According to MACE-MPA-0 (machine-learned potential), Pd2CoSi6 (Immm, #71) has a bulk modulus B_0 of 144 GPa.
At the PET-OMat-S (machine-learned potential) level, dhcp magnesium (initial structure: P63/mmc) shows a bulk modulus B_0 of 29 GPa. Experiment gives Mg (hcp, P63/mmc) a bulk modulus of 35.4 GPa (polycrystal).
At the PBE level, mercuric oxide (P63mc, #186) shows a bulk modulus B_0 of 73 GPa. When HgO (Pnma) is measured, the bulk modulus is 44 GPa.
At the PET-OMAD-S (machine-learned potential) level, Pt2VSi3 (Pmc21, #26) shows a bulk modulus B_0 of 185 GPa.
According to SevenNet-0 (machine-learned potential), PbCdSc4 (P-6m2, #187) has a bulk modulus B_0 of 62 GPa.
At the PBE+D3(BJ) level, Sr2KAsCl2 (P-6m2, #187) shows a bulk modulus B_0 of 29 GPa.
At the EAM (force field) level, W4Ti3 (Fmmm, #69) shows a bulk modulus B_0 of 188 GPa.
At the r2SCAN level, fcc strontium (remark: doubtful: differences from other cells or methods may come from unequal k-meshes, smearings or other settings) shows a bulk modulus B_0 of 12 GPa. In experiments on it, the bulk modulus is 12 GPa (fcc).
According to PET-OMAD-S (machine-learned potential), Hg5SSe2Te2 (R3m, #160) has a bulk modulus B_0 of 45 GPa.
At the rigid-ion Morse (force field) level, rutile-type silica shows a bulk modulus B_0 of 297 GPa. When SiO2 (P42/mnm) is measured, the bulk modulus is 305 GPa (stishovite).
At the PET-OMat-S (machine-learned potential) level, Li3Ge2 (P4/mbm, #127) shows a bulk modulus B_0 of 34 GPa.
According to LDA, C (Fd-3m) has a bulk modulus B_0 of 463 GPa. In the lab, C (Fd-3m) shows a bulk modulus of 443 GPa (diamond).
At the PET-OMat-S (machine-learned potential) level, VW2HfSi4 (Pm, #6) shows a bulk modulus B_0 of 187 GPa.
At the SevenNet-0 (machine-learned potential) level, Cd4S2SeTe (Cm, #8) shows a bulk modulus B_0 of 42 GPa.
At the LDA level, Zn3SeTe2 (Imm2) shows a bulk modulus B_0 of 56 GPa.
At the PET-OMat-S (machine-learned potential) level, SrCoSO2 (P4/mmm) shows a bulk modulus B_0 of 86 GPa.
At the PET-OMAD-S (machine-learned potential) level, TaNbP2 (P-6m2) shows a bulk modulus B_0 of 177 GPa.
According to PET-MAD-S 1.6 (machine-learned potential), Mo2NbN3 (P-6m2, #187) has a bulk modulus B_0 of 296 GPa.
At the MACE-MPA-0 (machine-learned potential) level, NbBaO2S (P4/mmm, #123) shows a bulk modulus B_0 of 115 GPa.
At the PET-MAD-S 1.6 (machine-learned potential) level, In2GaP3 (I-4m2) shows a bulk modulus B_0 of 69 GPa.
According to PBEsol, AlZr3 (Pm-3n, #223) has a bulk modulus B_0 of 106 GPa.
According to MACE-MPA-0 (machine-learned potential), HfMg2GeO6 (R3, #146) has a bulk modulus B_0 of 143 GPa.
At the PBEsol level, cubic perovskite NbBaO3 (Pm-3m, #221) (remark: doubtful: two programs disagree under PBEsol) shows a bulk modulus B_0 of 187 GPa.
According to PBEsol, B2 ZrNi has a bulk modulus B_0 of 150 GPa.
At the PBE level, Li3As (Pm-3m) shows a bulk modulus B_0 of 36 GPa.
At the PET-OMAD-S (machine-learned potential) level, MoWSi2C4 (P3m1, #156) shows a bulk modulus B_0 of 227 GPa.
At the PET-MAD-S 1.6+D3(BJ) (machine-learned potential) level, Al10P8SbAs (Pm, #6) shows a bulk modulus B_0 of 76 GPa.
According to LDA, LiAgS (Cmcm, #63) has a bulk modulus B_0 of 25 GPa.
At the MACE-MPA-0 (machine-learned potential) level, SbTaO4 (Cmmm) shows a bulk modulus B_0 of 151 GPa.
According to RPBE+D3, GeSSe (P3m1, #156) has a bulk modulus B_0 of 35 GPa.
At the PBE level, lanthanum arsenide (P63/mmc, #194) (NiAs-type input structure) shows a bulk modulus B_0 of 61 GPa. In the lab, LaAs (Fm-3m) shows a bulk modulus of 92 GPa.
At the SevenNet-0 (machine-learned potential) level, α-CsCl (Pm-3m) shows a bulk modulus B_0 of 13 GPa. As measured, CsCl (Pm-3m) has a bulk modulus of 18.2 GPa (295 K, average of room-temperature measurements in Landolt-Börnstein).